At the DFT-PBE level, hexagonal MgBa₂Te₃ (P-6) shows a ΔEf of -1.13 eV atom⁻¹.
At the DFT-PBEsol level, tetragonal Pd₂YSi₂ (I4/mmm) (remark: without LO-TO splitting) shows an ω_max(Γ) of 453 cm-1.
According to DFT-PBE, trigonal SiC₃O₈ (P3m1) has a density ρ of 1.704 g cm⁻³, an average distance from each atom to its closest neighbor of 1.311 Å, an a-axis length of 4.626 Å, a lattice parameter c of 10.10 Å and an average distance from the C site to its 4 nearest neighbors of 1.599 Å.
At the PBE+D3(BJ) level, TiSnSe2Te2 (Pm) shows a density ρ of 6.017 g cm⁻³, an average distance from each atom to its closest neighbor of 2.656 Å, an a-axis length of 6.329 Å, a unit cell dimension b of 3.704 Å, a lattice parameter c of 6.830 Å and a lattice parameter β (conventional cell) of 91.92 deg.
According to DFT (r2SCAN), MgZn2O3 (P3m1) has an a-axis length of 3.253 Å, a lattice parameter c of 15.52 Å, a density ρ of 4.742 g cm⁻³, an average distance from each atom to its closest neighbor of 1.972 Å, a smallest first-neighbour distance of magnesium of 1.960 Å and a longest Mg–neighbour distance in the first coordination sphere of 1.978 Å.
At the DFT-PBEsol level, rhombohedral Zn₂PI (R3m) (1.5 GPa) shows a theoretical band gap of 0.84 eV.
At the mBJ level, rhombohedral ScGaO₃ (R3m) shows a CBM effective mass of 0.41 m₀.
At the DFT-PBEsol level, InBP2 (P3m1) shows a volume per atom of 17.7 A^3/atom.
According to MACE-MPA-0 (machine-learned potential), L12 PtFe₃ (+1.2% isotropic strain within the (001) plane) has a strain energy of 0.617 meV/atom and a mean in-plane stress (negative in compression) of 0.514 GPa.
At the DFT (r2SCAN) level, Zr4Hf3N7 (C2/m) (+3% biaxial strain in the (001) plane) shows a volume per atom of 12.3 A^3/atom.
At the DFT (LDA) level, orthorhombic ordered W₀.₅Mo₀.₅O₂ (Cmmm) shows an electronic DOS in a window of about ±0.2 eV centered on the Fermi energy of 0.310 states/eV per atom.
At the SevenNet-l3i5 (machine-learned potential) level, tetragonal ordered Zr₀.₇₅Ti₀.₂₅O₂ (I-42m) (+1% isotropic strain within the (110) plane) shows a strain energy of 0.469 meV/atom and a mean in-plane stress (negative in compression) of 0.716 GPa.
At the DFT-PBE level, a nanosheet of Bi₅SbS₉ (in-plane strain: +2%, biaxial) shows an electron affinity of 5.51 eV.
At the PET-MAD-S 1.6 (machine-learned potential) level, paraelectric CsH₂PO₄ (+1.5% isotropic strain within the (001) plane) shows a volume per atom of 14.8 A^3/atom. As measured, unstrained CsH2PO4 (P21/m) has a volume of 14.67 Å³/atom (diffraction).
According to DFT-PBE, rhombohedral ordered In₀.₇₅Ga₀.₂₅AlO₃ (R3) (20 GPa) has a CBM effective mass of 0.36 m₀.
At the DFT-PBE level, tetragonal Ti₂PbSrO₆ (I4mm) (uniaxial strain ∥ [100]: +0.75%) shows a strain energy of 0.238 meV/atom and a uniaxial stress (tension positive) of 0.549 GPa.